Cu2GaScO4 (space group P-3m1)
functional: MS2
calculated E_gap: 0.95 eV

Ru2Al9 (space group P21/c)
functional: PW91
calculated E_gap: 0.00 eV

indium gallium aluminum phosphide (InGaAl2P4) (space group No. 156)
functional: HSE06@PBE
calculated E_gap: 1.98 eV

CuGaAsCl (space group I212121), -2.4% biaxial strain in the (100) plane
functional: AM05
calculated E_gap: 0.30 eV

Ge5Si3 (space group No. 160)
functional: LDA
calculated E_gap: 0.53 eV

1T-HfS2 (space group No. 164)
functional: GW (G0W0@PBE)
calculated E_gap: 1.71 eV
experimental value: band gap = 2.0 eV (1T layered)

α-Ga2O3 (space group No. 167), +1% [0001] uniaxial strain
functional: LDA
calculated E_gap: 2.55 eV
experimental value: unstrained Ga2O3 (α, corundum, R-3c): band gap = 5.1 eV

Bi3ZnN (space group Pm-3m)
functional: HSEsol
calculated E_gap: 0.00 eV

tantalum chromium nitride (TaCrN2) (space group No. 174)
functional: PBE+rVV10L
calculated E_gap: 0.00 eV

GaAsP2S6 (space group P21)
functional: HSE06@PBE
calculated E_gap: 1.54 eV

cubic perovskite CsCaF3 (space group Pm-3m)
functional: HSE06
calculated E_gap: 9.32 eV

SnGe3O8 (space group No. 65), -4.5% [001] uniaxial strain
functional: PBEsol+D3
calculated E_gap: 1.23 eV

magnesium titanium indium carbide (MgTiInC) (space group No. 187)
functional: rev-vdW-DF2
calculated E_gap: 0.00 eV

vanadium selenide (VSe2), free-standing 2D crystal
functional: PBE
calculated E_gap: 0.31 eV

KY2CuS4 (space group Cmcm), +1% biaxial strain in the (001) plane
functional: PBE
calculated E_gap: 1.00 eV

TiHfSSe3 (space group No. 156), under an applied pressure of 3 GPa
functional: rev-vdW-DF2
calculated E_gap: 0.00 eV